Within rMGGAC, wurtzite magnesium selenide is found to have a computed band-gap energy of 4.2 eV. Experiment gives MgSe (zinc blende, F-43m) a band gap of 4.05 eV (300 K).

Within GGA-PBEsol, rhombohedral Sc₂Pt₃Al in R3̄m, no. 166 is found to have a ΔE_f of -1.1 eV/atom.

tetragonal MgHgSe₂ in P4/mmm, no. 123 was studied in GGA-PBEsol, where its electronic DOS in a window of about ±0.4 eV centered on the Fermi energy equals 0.234 states/eV per atom, its maximum phonon frequency at Γ (simulation cell) equals 182.5 cm⁻¹ and its energy of mixing ΔE_mix (reference states: MgSe and HgSe, both in space group Fm3̄m) equals 31.47 meV/atom.

Within BEEF-vdW, tetragonal LaNaOTe in P4/nmm, no. 129 (lattice fixed to that of LaNaOSe) is found to have a min. optical phonon freq. at Γ (imag. as negative) of 82.27 cm⁻¹.

Within GGA-PBEsol, tetragonal YbCo₂ in I4₁/amd, no. 141 (remark: doubtful) is found to have an a of 4.952 Å, a c of 7.011 Å, an average nearest-neighbor distance of 2.619 Å and an average bond length from Yb to its 16 closest atoms of 2.937 Å.

Within DFT-LDA, tetragonal ScBiSe in P4/nmm, no. 129 is found to have an electronic DOS in a window of about ±0.4 eV centered on the Fermi energy of 0.453 states/eV per atom.

trigonal Cd₂HgZn₃S₆ in P3m1, no. 156 was studied in OFR2, where its harmonic mean of the directional hole effective masses equals 0.426 mₑ.

monoclinic MnVCo₆Si₄ in C2/m, no. 12 (lattice fixed to that of MnVCo₆Ga₄) was studied in GGA-PBEsol, where its magnetization M equals 0.8 μ_B/atom.

Within GGA-PBEsol, CaCuO2 in P4/mmm (+1.6% biaxial strain in the (110) plane) is found to have a computed band-gap energy of 0.0 eV. Experiment gives unstrained CaCuO2 (P4/mmm) a band gap of 1.5 eV.

monoclinic Ba₂HgAsSb in P2₁/m, no. 11 was studied in HSE03, where its computed band-gap energy equals 0.6 eV.

zircon-type ScVO4 in I41/amd was studied in r²SCAN, where its C44 equals 32.97 GPa, its maximum phonon frequency at Γ (simulation cell) equals 938.6 cm⁻¹, its VRH Poisson's ratio equals 0.356, its polycrystalline longitudinal elastic wave velocity v_l equals 7.886 km/s, its v_t (polycrystal) equals 3.725 km/s and its Θ_D (elastic) equals 548.0 K.

rhombohedral SrLaNS in R3m, no. 160 was studied in PET-MAD-S 1.6 (machine-learned potential), where its ΔE_f equals -2.0 eV/atom.

tetragonal nickel monogermanide in I4₁/amd, no. 141 was studied in HISS, where its atomic volume equals 12 Å³ per atom. As measured, NiGe (Pnma) has a volume of 13.40 Å³/atom (diffraction).

tetragonal TiCoAl in I4mm, no. 107 was studied in DFT-LDA, where its atomic volume equals 13 Å³ per atom.

Sc4Au3Al in R-3m (at 3 GPa) was studied in HSE, where its computed band-gap energy equals 0.0 eV.

Nb2InC in R3m was studied in r²SCAN+SOC, where its electronic DOS in a window of about ±0.4 eV centered on the Fermi energy equals 0.381 states/eV per atom.

Within HISS+SOC, rhombohedral Pb₂Zn₃S₃Se₂ in R3m, no. 160 is found to have a computed band-gap energy of 1.4 eV.

B1 indium mononitride (applied [110]–[001] shear of +4.5%) was studied in HSE12+SOC, where its computed direct band gap equals 2.169 eV, its strain energy E_s equals 11.21 meV/atom and its stress in shear equals 6.453 GPa. When unstrained InN (wurtzite, P63mc) is measured, the band gap is 0.7 eV (298 K, approximate).

Within MVS, cubic TaNi₅ in F4̄3m, no. 216 (uniaxial strain ∥ [111]: +2.4%) is found to have an electronic DOS in a window of about ±0.2 eV centered on the Fermi energy of 0.769 states/eV per atom.

Within r²SCAN, rhombohedral MgZn₄S₄Se in R3m, no. 160 (+2% biaxial strain parallel to (0001)) is found to have a lattice strain perpendicular to the (0001) planes of -1.248 %.

Within PET-OMat-S (machine-learned potential), rhombohedral zinc silicon nitride in R3̄m, no. 166 (uniaxial strain ∥ [0001]: +1.5%) is found to have an atomic volume of 9 Å³ per atom.

Within DD-PBE0, rhombohedral tellurium disulfide in R3̄m, no. 166 (-2% biaxial strain parallel to (0001)) is found to have a computed direct band gap of 1.008 eV.

Within r²SCAN, InGaZnO4 in R3m (at 10 GPa) (remark: without LO-TO splitting) is found to have a highest-frequency Γ mode without LO–TO splitting of 698 cm⁻¹.

orthorhombic Fe₅Ge in Cmmm, no. 65 was studied in PET-OMat-S (machine-learned potential), where its atomic volume equals 12 Å³ per atom.

tetragonal SrMn₂Sn₂ in I4/mmm, no. 139 was studied in r²SCAN (remark: without LO-TO splitting), where its highest-frequency Γ mode without LO–TO splitting equals 202 cm⁻¹.

Within PET-OMat-S+D3(BJ) (machine-learned potential), tetragonal hafnium titanate in I4₁md, no. 109 (uniaxial strain ∥ [001]: +2.4%) is found to have an atomic volume of 12 Å³ per atom.

Ge3Sn11 in R3m was studied in GGA-PBEsol, where its atomic volume equals 32 Å³ per atom.

Within PET-OMat-S (machine-learned potential), tetragonal BaCo₂SbAs in I4mm, no. 107 is found to have a C44 of 43.48 GPa, a VRH Poisson's ratio of 0.275, a polycrystalline longitudinal elastic wave velocity v_l of 3.713 km/s, a v_t (polycrystal) of 2.070 km/s and a Θ_D (elastic) of 245.7 K.

Within BLYP, low-pressure magnesium boronitride (uniaxial strain ∥ [11̄00]: +1.5%) is found to have a computed band-gap energy of 1.4 eV.

emplectite (CuBiS₂) was studied in r²SCAN, where its a equals 6.221 Å, its lattice parameter b equals 3.913 Å, its c equals 14.46 Å, its calculated density equals 6.354 g cm⁻³, its average nearest-neighbor distance equals 2.367 Å and its d_min(Bi–first shell) equals 2.568 Å. In the lab, CuBiS2 (Pnma) shows a = 6.134, b = 3.911, c = 14.548 Å (diffraction, on the paper's own axes) and a density of 6.38 g/cm³ (emplectite).

BaLa2SnO6 in R3 (+3% uniaxial strain along [0001]) was studied in r²SCAN+SOC, where its computed direct band gap equals 3.950 eV.

Within GGA-PBEsol, orthorhombic Sr₂Au in Pnnm, no. 58 is found to have an atomic volume of 40 Å³ per atom.